Simulation summary

Q: What does r2SCAN give for rhombohedral Ca2Pd3Bi intermetallic (space group R-3m, #166)?
A: The V/N is 21.1 Å3/atom.

Q: What does r2SCAN give for tetragonal potassium copper selenide (KCu4Se3) (space group P4/mmm, #123)?
A: The V/N is 19.4 Å3/atom.

Task: estimate the r2SCAN result for rhombohedral ErNi3Al9 intermetallic (space group R32, #155).
Answer: V/N 15.8 Å3/atom
Experiment gives it a volume of 16.05 Å³/atom (diffraction).

Q: What does r2SCAN+rVV10 give for rhombohedral gold scandium selenide (AuScSe2) (space group R-3m, #166)?
A: The V/N is 25.6 Å3/atom.

Task: estimate the r2SCAN+rVV10 result for orthorhombic RbF·2H2O (space group Pmc2_1, #26).
Answer: V/N 12.3 Å3/atom

Task: estimate the r2SCAN result for monoclinic La8Cu2Au intermetallic (space group C2/m, #12).
Answer: V/N 30.5 Å3/atom

Task: estimate the r2SCAN+rVV10 result for trigonal sodium yttrium plutonium bromide (NaYPuBr6) (space group P-31c, #163).
Answer: V/N 32.7 Å3/atom

Q: What does r2SCAN give for Cs2NaAlH6 (space group Fm-3m)?
A: The V/N is 15.9 Å3/atom.

Task: estimate the r2SCAN+rVV10 result for K2YPuSe4 (space group P2/m).
Answer: V/N 29.3 Å3/atom

Task: estimate the r2SCAN+U result for monoclinic rubidium strontium plutonium oxide (Rb2SrPuO4) (space group P2/m, #10).
Answer: V/N 18.6 Å3/atom

Q: What does r2SCAN give for Sm-123 (Sm-123)?
A: The V/N is 13.4 Å3/atom.
Measurements on Ba2SmCu3O7 (Pmmm) find a volume of 13.57 Å³/atom (diffraction).

Q: What does r2SCAN give for tetragonal SrCu2 intermetallic (space group I4_1/amd, #141)?
A: The V/N is 22.0 Å3/atom.

Q: What does r2SCAN give for orthorhombic yttrium silicide (Y4Si7) (space group Pmm2, #25)?
A: The V/N is 20.1 Å3/atom.

Q: What does r2SCAN+rVV10 give for monoclinic N2S3O2 (space group C2/c, #15)?
A: The V/N is 16.6 Å3/atom.

Task: estimate the r2SCAN+U+rVV10 result for K2Mn3Br2Cl6 (space group R-3m).
Answer: V/N 27.3 Å3/atom

Q: What does r2SCAN give for Mg3Au4Ge (space group R-3m)?
A: The V/N is 17.6 Å3/atom.

Task: estimate the r2SCAN result for CaAu (space group Pnma).
Answer: V/N 25.1 Å3/atom

Q: What does r2SCAN give for monoclinic La3Rh4Ga4 intermetallic (space group C2/m, #12)?
A: The V/N is 20.9 Å3/atom.

Q: What does r2SCAN give for Sr3Pd6Al2 (space group Im-3m)?
A: The V/N is 21.0 Å3/atom.

Task: estimate the r2SCAN+rVV10 result for trigonal lead indium neptunium bromide (PbInNpBr6) (space group P-31c, #163).
Answer: V/N 37.7 Å3/atom

Task: estimate the r2SCAN result for Li2Pd3B (space group P4332).
Answer: V/N 12.9 Å3/atom
Experiment gives it a volume of 12.83 Å³/atom (diffraction).

Q: What does r2SCAN+U give for La2CuPtO6 (space group P21/c)?
A: The V/N is 12.6 Å3/atom.

Q: What does r2SCAN+rVV10 give for monoclinic potassium samarium terbium selenide (K3Sm2TbSe6) (space group C2/m, #12)?
A: The V/N is 29.3 Å3/atom.

Task: estimate the r2SCAN result for Y2Rh5ZnB2 (space group P4/mbm).
Answer: V/N 14.1 Å3/atom